Cd<sub>2</sub>ZnS<sub>2</sub>Se (P3m1) / HSE06@PBE / calculated minimum vertical band gap 1.433 eV
VSe2 (R-3m), on the lattice of TaSe2 / PBE+D3(BJ) (remark: doubtful) / N(E) within ~0.2 eV of E<sub>F</sub> 0.513 states/eV per atom / spin polarization near E<sub>F</sub> 16.70 % / c-axis Drude plasma frequency 0.667 eV
Rb2CuCl4 (Cmce), +2% biaxial strain in the (001) plane, other dimensions held / PBEsol / largest local spin magnetic moment μ<sub>spin</sub> 0.503 Bohr magnetons / strain-induced change in total energy 2.152 meV per atom / ⟨σ<sub>∥</sub>⟩ (tension positive) 0.712 GPa
LaScTa2O8 (P2), on the lattice of YScTa2O8 / PBEsol (remark: doubtful) / directional harmonic mean hole mass ⟨1/m<sub>h</sub>*⟩⁻¹ 1.681 m_e
FePtNi<sub>6</sub> (Pmm2) / PET-OMat-S (machine-learned potential) / Voigt–Reuss–Hill shear modulus 75.94 GPa / Young's modulus E in the Hill approximation 201.0 GPa
GeS (F-43m) / rev-vdW-DF2 / E<sub>form</sub> 0.0 eV/atom [lab value: GeS (Pnma): formation enthalpy = -69 kJ/mol (298 K)]
VS2, sheet, +1.2% biaxial strain in its plane / HSE06 (remark: doubtful) / net magnetization 0.3 Bohr magnetons per atom
Ta<sub>6</sub>SnGe (Pm-3) / PBEsol / cell length a 5.194 Å / density ρ 15.13 g/cc / average nearest-neighbor distance 2.651 Å / shortest Ge nearest-neighbour distance 2.897 Å / maximum first-shell bond length around germanium 2.897 Å
TiVO<sub>4</sub> (Pmc2<sub>1</sub>), +2% equibiaxial strain in (001), other strain components zero / PBE / N(E) within ~0.4 eV of E<sub>F</sub> 0.220 states/eV per atom / spin polarization near E<sub>F</sub> 78.46 % / largest local spin magnetic moment μ<sub>spin</sub> 1.020 Bohr magnetons / strain-induced change in total energy 8.495 meV per atom / ⟨σ<sub>∥</sub>⟩ (tension positive) 4.685 GPa
KLi4NbO5 (P-1), +3% biaxial strain in the (001) plane / HSE06@PBE / calculated minimum vertical band gap 5.982 eV
HfSi<sub>5</sub>N<sub>8</sub> (I-4) / PBEsol (remark: doubtful: it includes the strain energy of another functional's geometry) / E<sub>form</sub> -1.1 eV/atom
Hf<sub>3</sub>TiTe<sub>8</sub> (P2/m), biaxial ε<sub>∥</sub> = +0.75%, (001) plane / PBE+D3(BJ) / N(E) within ~0.4 eV of E<sub>F</sub> 0.330 states/eV per atom / strain-induced change in total energy 0.870 meV per atom / ⟨σ<sub>∥</sub>⟩ (tension positive) 0.694 GPa
wurtzite boron arsenide (P6<sub>3</sub>mc) / PBE0@PBE / calculated energy band gap 2.4 eV [lab value: BAs (zincblende, F-43m): band gap = 1.82 eV]
HfZrSi<sub>2</sub>O<sub>8</sub> (P-4m2) / PBEsol / lowest zone-centre optic mode frequency (negative when imaginary) 67.79 1/cm / direction-averaged optical dielectric constant 4.008 / directionally averaged long-wavelength refractive index 2.002 / linear birefringence (e-ray index minus o-ray index) 0.048
gallium antimonide, 2D sheet, lattice parameters set to AlSb values / PET-MAD-S 1.6 (machine-learned potential) (remark: without LO-TO splitting) / highest-frequency Γ mode without LO–TO splitting 199 1/cm
WC-type tantalum mononitride / BLYP (remark: doubtful: it includes the strain energy of another functional's geometry) / E<sub>form</sub> -1.0 eV/atom [lab value: TaN (phase not stated): formation enthalpy = -251 kJ/mol, or -1.301 eV/atom (single crystal, 298 K)]
B2 RuTa (Pm-3m) / AM05 / calculated energy band gap 0.0 eV
tellurium (C2/m) / rev-vdW-DF2 / N(E) within ~0.4 eV of E<sub>F</sub> 0.571 states/eV per atom / total energy with respect to the Pm-3m structure 1.36 meV per atom
Ta<sub>6</sub>Mo (C2/m) / r²SCAN / N(E) within ~0.2 eV of E<sub>F</sub> 1.060 states/eV per atom
Ba<sub>6</sub>SiGeO<sub>10</sub> (I-42m), biaxial ε<sub>∥</sub> = +1%, (110) plane / r²SCAN / out-of-plane strain normal to (110) -0.930 %
Ga5As2Sb3 (R3m), +1.5% uniaxial strain along [0001] / r2SCAN+D3(BJ) / strain-induced change in total energy 2.091 meV per atom / σ (uniaxial, tension positive) 1.704 GPa
Sn<sub>2</sub>PbSi (Pmm2) / LAK (remark: doubtful) / N(E) within ~0.2 eV of E<sub>F</sub> 0.083 states/eV per atom
Pt2CuAl6 (I4/mmm), +0.75% biaxial strain in the (001) plane / PBE / out-of-plane strain normal to (001) -0.825 %
silicon carbide (P6<sub>3</sub>/mmc) / LDA / volume per atom 8 A^3/atom [lab value: SiC (R3m): volume = 10.33 Å³/atom (diffraction)]
CrBSnO<sub>5</sub> (P3<sub>1</sub>21) / r²SCAN / largest local spin magnetic moment μ<sub>spin</sub> 1.060 Bohr magnetons
zincblende zinc(II) selenide (F-43m), biaxial ε<sub>∥</sub> = -1%, (001) plane / PBEsol (remark: doubtful) / direction-averaged optical dielectric constant 7.406 / directionally averaged long-wavelength refractive index 2.721 [lab value: unstrained ZnSe (F-43m): refractive index = 2.43 (below the gap); unstrained ZnSe (cubic, F-43m): electronic permittivity = 5.9]
hcp elemental silver (P6<sub>3</sub>/mmc) / SCC-DFTB (tight binding) (remark: without LO-TO splitting) / highest-frequency Γ mode without LO–TO splitting 106 1/cm
L12 ZrIr<sub>3</sub>, biaxial ε<sub>∥</sub> = -0.5%, (001) plane / MACE-MPA-0 (machine-learned potential) (remark: without LO-TO splitting) / highest-frequency Γ mode without LO–TO splitting 197 1/cm
Sr<sub>2</sub>MnCoO<sub>6</sub> (P4/mmm), +3.6% shear deformation between [100] and [001] / PBE / average nearest-neighbor distance 2.061 Å / shortest Co nearest-neighbour distance 1.902 Å / maximum first-shell bond length around cobalt 1.992 Å
Fe<sub>3</sub>CoNi<sub>3</sub> (Cm) / r²SCAN / N(E) within ~0.2 eV of E<sub>F</sub> 0.829 states/eV per atom / spin polarization near E<sub>F</sub> -65.15 % / largest local spin magnetic moment μ<sub>spin</sub> 2.866 Bohr magnetons
Hf<sub>2</sub>ZrTiN<sub>4</sub> (P2/m), biaxial ε<sub>∥</sub> = -1%, (100) plane / MACE-MPA-0 (machine-learned potential) / volume per atom 11 A^3/atom
Ga<sub>7</sub>AlAs<sub>8</sub> (P-4m2) / PBEsol / lowest zone-centre optic mode frequency (negative when imaginary) 42.13 1/cm